Computed values

Formula & Space group & Case & experiment & Theory & Remark & Result \\
\hline
rock-salt lithium chloride & #225 & +4.5% biaxial strain in the (110) plane, other dimensions held & unstrained LiCl (Fm-3m): electronic permittivity = 2.76 (square of refractive index, labelled sodium D line), refractive index = 1.662 (at 589 nm, 298 K) & r2SCAN & - & frequency of the lowest Γ-point optical mode (negative values denote imaginary frequencies) 87.55 cm^-1; average high-frequency dielectric constant 2.722; static refractive index n(0) averaged over directions 1.650 \\
Na$_2$LiS$_3$ & #38 & at 1.5 GPa & - & PBE & - & calculated smallest valence-to-conduction band gap at the same k-point 1.649 eV \\
Mg$_3$Zn$_3$S$_5$Se & #156 & -0.75% uniaxial strain along [11-20] & - & PET-MAD-S 1.6 (machine-learned potential) & - & volume 22 Å³/atom \\
MnCl$_2$ (manganous chloride) & #12 & +2.4% biaxial strain in the (001) plane & - & LDA & - & magnetic moment 0.0 μB/atom \\
Ga$_2$NP & #164 & on the lattice of Al2NP & - & rVV10 & - & electronic density of states near the Fermi level (within about 0.2 eV) 0.306 states/eV per atom; average band velocity magnitude at E$_F$ 9.667 10⁵ m/s \\
SrTlMnO$_4$ & #19 & - & - & PBE+U & - & maximum site-projected spin moment 1.950 μ_B \\
MoSSe & #187 & +3% biaxial strain in the (0001) plane, other dimensions held & - & GLLB-SC & - & electron effective mass 0.54 m_e \\
rock-salt stannous sulfide & - & - & volume = 24.39 Å³/atom (diffraction) & PET-OMAD-S (machine-learned potential) & - & volume 24 Å³/atom \\
AlVTe4 & - & sheet & - & PBE & not the ground state & E$_{vac}$ − E$_F$ 4.9 eV \\
RbAgCl$_2$ & #164 & - & - & PBEsol & - & volume 26 Å³/atom \\
VSe$_2$ (vanadium(IV) selenide) & - & nanosheet & - & PBE & doubtful & cell length a 3.351 Å \\
ScInO$_2$Se & #10 & at 15 GPa & - & PET-OMAD-S (machine-learned potential) & - & volume 15 Å³/atom \\